SevenNet-l3i5 (machine-learned potential) run on orthorhombic Ba1 O6 Pb1 Zr2 in Imm2 finished: highest Γ-point phonon frequency of the simulation cell = 766.8 cm⁻¹
PBEsol run on monoclinic As1 N2 P1 Sr4 Zn2 in Pm finished: atomic volume = 21.7 Å³ per atom
LDA run on monoclinic As1 Cd1 Ge1 P1(010) surface in Cc, 16.5 Å thick film finished: electron affinity χ = 4.62 eV
r2SCAN run on Y8GaTe4S3 in R-3m, neutral N interstitial, 32-atom cell finished: density of states within about 0.4 eV of the Fermi energy = 0.358 states/eV per atom
BEEF-vdW run on orthorhombic ordered In₀.₃₇₅Ga₀.₆₂₅P in Fmm2, Ge substituting for Ga (site 1 of 4), 1 out of 10 finished: substitutional energy = 1.49 eV
HSE06 run on rhombohedral Br1 Nb24 Te7 in R3, small pair separation (remark: doubtful: it includes the strain energy of another functional's geometry) finished: pair association energy (negative favors association) = -0.049 eV
PBEsol run on Pt3In2Sb in Cmcm finished: atomic volume = 20.0 Å³ per atom
r2SCAN+rVV10 run on orthorhombic Cd1 Hg2 S3 in Imm2 finished: atomic volume = 25.4 Å³ per atom
LDA run on monoclinic ordered Hf₀.₅Ti₀.₅Ge₂ in C2/m finished: density of states within about 0.2 eV of the Fermi energy = 0.562 states/eV per atom
HISS run on BeZn3Se4 in R3m, (11-20) surface, 7.8 Å film finished: computed bandgap = 3.63 eV
r2SCAN+SOC run on hexagonal Al1 C2 Nb4 Zn1 in P6̄m2, neutral Zn antisite on the C site, supercell size: 32 atoms, reference: pure elements finished: defect formation energy = 5.52 eV
PBEsol+DMFT run on β-molybdenum digermanide, Pb substituting for Mo, Pb doping level: 20% finished: maximum long-time d-shell magnetic moment in the paramagnetic phase = 0.098 Bohr magnetons, largest instantaneous d-electron local moment = 1.761 Bohr magnetons
r2SCAN+D3(BJ) run on orthorhombic Ir1 Mg1 Zn1 in Imma, Au substituting for Ir, Au doping level: 12.5% finished: density of states within about 0.4 eV of the Fermi energy = 0.435 states/eV per atom
r2SCAN run on half-Heusler ZrNiGe in F-43m finished: E_form = -0.86 eV per atom
PBEsol run on tetragonal Co1 Fe7 in I4/mmm, Ni substituting for Fe (site 1 of 3), 1 out of 28 finished: lattice parameter a = 3.955 Å, length of lattice vector c = 11.22 Å, mean distance between the dopant and its 8 nearest neighbours = 2.436 Å, change in average atomic volume = 0.318 %
PBEsol run on orthorhombic PdF₄ (palladium tetrafluoride) in Fdd2, (100) slab, 11.5 Å thick film finished: mean distance to the closest neighbouring atom = 1.886 Å, slab thickness between the outermost nuclei = 11.25 Å, shortest nearest-neighbor distance = 1.842 Å
r2SCAN run on monoclinic Al2 C3 N1 O2 Ti8 in Cm finished: ρ = 4.596 g/cm^3, mean distance to the closest neighbouring atom = 2.195 Å, lattice parameter a = 24.49 Å, unit-cell parameter b = 3.008 Å, length of lattice vector c = 5.210 Å, conventional unit-cell parameter β = 102.3 deg
r2SCAN run on tetragonal Pd4 Pt5 Rh1(110) surface in P4/mmm, 3.9 Å thick film finished: density of states within about 0.2 eV of the Fermi energy = 1.581 states/eV per atom
TM run on tetragonal Ag1 Cu2 Ni1(100) surface in I4/mmm, 5.6 Å thick film (remark: doubtful: it includes the strain energy of another functional's geometry) finished: surface formation energy = 2.00 J/m^2
r2SCAN+rVV10 run on HfZrS2Se2 in C2/m, sheet, 1 layer finished: orientationally averaged effective hole mass (harmonic average) = 0.230 m₀
HSE06 run on trigonal Ge1 Se3 Sn1 in P3̄1m, Al substituting for Sn, 1 out of 6 finished: density of states within about 0.4 eV of the Fermi energy = 0.244 states/eV per atom
r2SCAN run on Sc₂CF₂ MXene finished: atomic volume = 12.6 Å³ per atom
r2SCAN run on tetragonal MgAl₂O₄ (magnesium aluminate) in I4₁/amd, Ag substituting for Al, 1 out of 8 finished: lattice parameter a = 5.787 Å, length of lattice vector c = 8.171 Å, mean distance between the dopant and its 6 nearest neighbours = 2.137 Å, change in average atomic volume = 3.791 %
HSE06 run on Zn3MoN4 in Pmn21, C substituting for N (site 2 of 3), 1 in 16 finished: computed largest energy gap near the Fermi level = 1.889 eV, computed energy gap between occupied and unoccupied states = 1.022 eV, total spin moment m_s of the cell = 1 Bohr magnetons, largest local spin magnetic moment μ_spin = 0.280 Bohr magnetons
r2SCAN+rVV10 run on scheelite-type yttrium orthovanadate(101) surface, 13.7 Å thick film finished: computed lowest direct band-gap energy E_dir = 3.333 eV; vs experiment: bulk YVO4 (zircon, I41/amd): band gap = 3.8 eV (single crystal, optical absorption and reflectance)
r2SCAN run on triclinic As3 In6 P2 Sb1 in P1, neutral As antisite on the In site (site 6 of 6), calculated in a cell of 24 atoms finished: average outward relaxation of the first-neighbor shell around the defect = -0.030 Å, largest displacement magnitude among host-lattice atoms = 0.128 Å
HSE06 run on tetragonal In1 Sn1 Zr2 in P4/mmm, neutral Sn antisite on the In site, calculated in a cell of 32 atoms finished: density of states within about 0.4 eV of the Fermi energy = 0.418 states/eV per atom
r2SCAN+rVV10 run on tetragonal CoB (cobalt monoboride) in I4₁/amd finished: computed bandgap = 0.00 eV; vs experiment: CoB (Pnma): band gap = 0 eV (a metal, no gap)
r2SCAN+rVV10 run on tetragonal Ag1 Ca3 Mg2 in P4/mmm finished: density of states within about 0.4 eV of the Fermi energy = 0.701 states/eV per atom
PET-OMAD-S (machine-learned potential) run on monoclinic Pd2 Pt8 Rh1 in C2/m (remark: without LO-TO splitting) finished: highest-frequency Γ mode without LO–TO splitting = 203 cm⁻¹
DD-RSH-CAM run on cubic Al1 F6 Na1 Tl2 in Fm3̄m, Zn substituting for Tl, 1 out of 8 finished: computed energy gap between occupied and unoccupied states = 3.604 eV, total spin moment m_s of the cell = 1 Bohr magnetons, largest local spin magnetic moment μ_spin = 0.336 Bohr magnetons
DD-r2SCANH run on cubic Cd1 F6 Ni1 Rb2 in Fm3̄m, neutral Cu interstitial defect, calculated in a cell of 30 atoms (remark: not the ground state) finished: computed energy gap between occupied and unoccupied states = 3.179 eV, total spin moment m_s of the cell = 5 Bohr magnetons, largest local spin magnetic moment μ_spin = 1.829 Bohr magnetons